{"compound": "SrAu2ZnSn", "space_group": "I-4m2", "method": "r2SCAN", "formation energy per atom [eV/atom]": -0.55}
{"compound": "OsPbCa2O6", "space_group": "R3", "method": "r2SCAN", "formation energy per atom [eV/atom]": -2.02}
{"compound": "GaSbCl6", "space_group": "P21/c", "method": "r2SCAN+rVV10", "formation energy per atom [eV/atom]": -1.24}
{"compound": "Cs3PdAu2Br9", "space_group": "P-3m1", "method": "r2SCAN+rVV10", "formation energy per atom [eV/atom]": -1.04}
{"compound": "Ta4ThO12", "space_group": "I4/mmm", "method": "r2SCAN", "formation energy per atom [eV/atom]": -3.24}
{"compound": "Pu3TlCs4O12", "space_group": "I4/mmm", "method": "r2SCAN+U", "formation energy per atom [eV/atom]": -2.31}
{"compound": "GdS2H", "space_group": "P21/m", "method": "r2SCAN", "formation energy per atom [eV/atom]": -1.54}
{"compound": "Al11Nb4Ti9", "space_group": "Cmmm", "method": "r2SCAN", "formation energy per atom [eV/atom]": -0.36}
{"compound": "Na2HgS2O8", "space_group": "C2/c", "method": "r2SCAN", "formation energy per atom [eV/atom]": -1.59}
{"compound": "NpSrTlBr6", "space_group": "P-31c", "method": "r2SCAN+U", "formation energy per atom [eV/atom]": -1.87}
{"compound": "Zn3CuTi2", "space_group": "Pmm2", "method": "r2SCAN", "formation energy per atom [eV/atom]": -0.20}
{"compound": "Al2PtCo", "space_group": "Fm-3m", "method": "r2SCAN", "formation energy per atom [eV/atom]": -0.83}
{"compound": "Sn4Ni3", "space_group": "C2/m", "experiment": "formation enthalpy -177.3 kJ/mol, or -0.2625 eV/atom", "method": "r2SCAN", "formation energy per atom [eV/atom]": -0.17}
{"compound": "Cu2CaGe2", "space_group": "P4/nmm", "method": "r2SCAN", "formation energy per atom [eV/atom]": -0.37}
{"compound": "HfGa2", "space_group": "I41/amd", "method": "r2SCAN", "formation energy per atom [eV/atom]": -0.50}
{"compound": "Rh3PdTe8", "space_group": "C2/m", "method": "r2SCAN+rVV10", "formation energy per atom [eV/atom]": -0.43}
{"compound": "Sn2Zn2Ca2Ba", "space_group": "R-3m", "method": "r2SCAN", "formation energy per atom [eV/atom]": -0.53}
{"compound": "AgSn4P6O24", "space_group": "P-1", "method": "r2SCAN", "formation energy per atom [eV/atom]": -2.09}
{"compound": "Cs2AgCmBr6", "space_group": "Fm-3m", "method": "r2SCAN+rVV10", "formation energy per atom [eV/atom]": -1.77}
{"compound": "C14H16N2O", "space_group": "P-1", "method": "r2SCAN+rVV10", "formation energy per atom [eV/atom]": -0.11}
{"compound": "Nb2GeB", "space_group": "P63/mmc", "method": "r2SCAN", "formation energy per atom [eV/atom]": -0.58}
{"compound": "Pa2NaK3Te6", "space_group": "C2/m", "method": "r2SCAN+rVV10", "formation energy per atom [eV/atom]": -1.25}
{"compound": "Ga2Au3La", "space_group": "C2/m", "method": "r2SCAN", "formation energy per atom [eV/atom]": -0.64}
{"compound": "IrCa2Si2", "space_group": "P4/mbm", "method": "r2SCAN", "formation energy per atom [eV/atom]": -0.70}